First-principles data

## Ca$_3$GeO (space group Imma, #74)
hybrid DFT (HSE06) results
max. Γ phonon freq. (computed cell): 382.1 1/cm

## Ta$_2$V$_2$WCr (space group P4mm, #99)
SevenNet-0 (machine-learned potential) results
max. Γ phonon freq. (computed cell): 266.4 1/cm
ΔE$_{mix}$ vs. P4/mmm Ta$_4$WCr and P4/mmm V$_4$WCr: 13.95 meV per atom

## CoPd (space group P4/mmm, #123)
EAM (force field) results
max. Γ phonon freq. (computed cell): 262.3 1/cm

## CsTlTaSI5 (space group Imm2)
DFT (r2SCAN) results
max. Γ phonon freq. (computed cell): 483.1 1/cm

## MgHfIrAl (space group F-43m)
PET-OMAD-S (machine-learned potential) results
max. Γ phonon freq. (computed cell): 357.7 1/cm

## BeCu$_2$GeTe$_3$Se (space group P1, #1)
DFT (r2SCAN) results
max. Γ phonon freq. (computed cell): 450.4 1/cm
ΔE$_{mix}$ vs. I$\bar{4}$ BeCu$_2$GeTe$_4$ and I$\bar{4}$ BeCu$_2$GeSe$_4$: 12.67 meV per atom

## BaIn$_2$Se$_4$ (space group I422, #97)
hybrid DFT (HSE06) results
max. Γ phonon freq. (computed cell): 242.7 1/cm

## FrAu$_3$S$_2$ (space group C2/m, #12)
DFT (PBEsol) results
max. Γ phonon freq. (computed cell): 340.2 1/cm

## InP (space group P63/mmc)
PET-OMat-S (machine-learned potential) results
max. Γ phonon freq. (computed cell): 247.7 1/cm

## Ti$_2$S$_3$ (space group Immm, #71)
SevenNet-l3i5 (machine-learned potential) results
max. Γ phonon freq. (computed cell): 343.2 1/cm

## Cs$_2$OsO$_2$F$_4$ (space group C2/m, #12)
DFT (r2SCAN) results
max. Γ phonon freq. (computed cell): 948.2 1/cm

## Ti3GeN4O2 (space group P1)
DFT (r2SCAN) results
max. Γ phonon freq. (computed cell): 895.2 1/cm
ΔE$_{mix}$ vs. Cmc21 Ge$_2$N$_2$O and Cmc21 Ti$_2$N$_2$O: 29.74 meV per atom

## CuGaSSe (space group I2$_1$2$_1$2$_1$, #24)
MACE-MPA-0 (machine-learned potential) results
max. Γ phonon freq. (computed cell): 296.6 1/cm

## LaRh2NiB (space group P4/mmm)
PET-OMat-S (machine-learned potential) results
max. Γ phonon freq. (computed cell): 591.2 1/cm

## ZrTiS$_4$Br$_4$ (space group C2, #5)
HSE06+D3 results
max. Γ phonon freq. (computed cell): 595.4 1/cm
ΔE$_{mix}$ vs. C2/m ZrS$_2$Br$_2$ and C2/m TiS$_2$Br$_2$: 4.822 meV per atom

## Sr$_2$Pb$_3$GeSb$_3$As (space group Cm, #8)
DFT (r2SCAN) results
max. Γ phonon freq. (computed cell): 167.0 1/cm
ΔE$_{mix}$ vs. Cm Sr$_2$Ge$_4$Sb$_3$As and Cm Sr$_2$Pb$_4$Sb$_3$As: -1.109 meV per atom

## SrY$_2$O$_4$ (space group Fd$\bar{3}$m, #227)
DFT (PBEsol) results
max. Γ phonon freq. (computed cell): 553.9 1/cm
polycrystalline Poisson's ratio ν (Hill average): 0.342
aggregate compressional wave velocity V$_P$: 5.992 km s⁻¹
polycrystalline shear wave velocity: 2.934 km s⁻¹
Debye temperature from elastic constants: 386.4 K
experimental value: SrY2O4 (Pnma): longitudinal speed of sound 6.175 km/s (polycrystal, 99% dense, ultrasonic pulse-echo), transverse speed of sound 3.479 km/s (polycrystal, 99% dense, ultrasonic pulse-echo), Debye temperature 471 K (polycrystal, 99% dense, from elastic constants, from ultrasonic speeds of sound)

## BiPS (space group P1, #1)
r²SCAN+D3(BJ) results
remark: doubtful: the cells may differ in a second way, such as a distortion that only some of them made, so their differences needn't come from the stated change
max. Γ phonon freq. (computed cell): 462.0 1/cm

## BaPbCu4O6 (space group C2/m)
HSEsol results
max. Γ phonon freq. (computed cell): 623.2 1/cm

## Ca$_2$PdO$_4$ (space group Cmmm, #65)
DFT (r2SCAN) results
max. Γ phonon freq. (computed cell): 534.1 1/cm

## ZnCdAl$_2$Ga$_2$O$_8$ (space group C2/m, #12)
DFT (PBEsol) results
max. Γ phonon freq. (computed cell): 703.2 1/cm
ΔE$_{mix}$ vs. C2/m ZnCdGa$_4$O$_8$ and C2/m ZnCdAl$_4$O$_8$: 19.37 meV per atom

## ZnHf$_2$In$_3$ (space group P2/m, #10)
SevenNet-0 (machine-learned potential) results
remark: doubtful: it relaxed to a cell whose proportions differ from the given one's by over 8%
max. Γ phonon freq. (computed cell): 165.9 1/cm

## LuSc2InGaN5 (space group Imm2)
DFT (PBEsol) results
max. Γ phonon freq. (computed cell): 637.7 1/cm

## B$_2$Si$_3$GeP$_2$ (space group C2, #5)
hybrid DFT (HSE06) results
max. Γ phonon freq. (computed cell): 775.7 1/cm
ΔE$_{mix}$ vs. I$\bar{4}$2d BSi$_2$P and I$\bar{4}$2d BGe$_2$P: 1.680 meV per atom

## SnSi2O6 (space group Ima2)
DFT (r2SCAN) results
max. Γ phonon freq. (computed cell): 1172 1/cm

## ordered AlTe$_{0.25}$S$_{0.75}$ (space group Cm, #8)
r²SCAN+D3(BJ) results
max. Γ phonon freq. (computed cell): 481.4 1/cm
ΔE$_{mix}$ vs. P$\bar{3}$m1 AlTe and P$\bar{3}$m1 AlS: 46.30 meV per atom

## NaScTi$_2$O$_6$ (space group R3, #146)
DFT (r2SCAN) results
max. Γ phonon freq. (computed cell): 809.5 1/cm

## Al$_2$Te$_5$ (space group I4/m, #87)
DFT (PBEsol) results
max. Γ phonon freq. (computed cell): 335.5 1/cm

## Be$_2$SiGeP$_3$Sb (space group P1, #1)
PBEsol+SOC results
max. Γ phonon freq. (computed cell): 596.8 1/cm
ΔE$_{mix}$ vs. C2 Be$_2$Ge$_2$P$_3$Sb and C2 Be$_2$Si$_2$P$_3$Sb: 0.314 meV per atom

## K$_3$In$_2$I$_5$ (space group C2/m, #12)
DFT (PBEsol) results
max. Γ phonon freq. (computed cell): 117.6 1/cm

## Co2PtGa3 (space group P4/mmm)
SevenNet-0 (machine-learned potential) results
remark: doubtful: it relaxed to a cell whose proportions differ from the given one's by over 8%
max. Γ phonon freq. (computed cell): 215.0 1/cm

## Lu$_2$TaNbSe$_8$ (space group P2, #3)
PET-MAD-S 1.6 (machine-learned potential) results
max. Γ phonon freq. (computed cell): 285.6 1/cm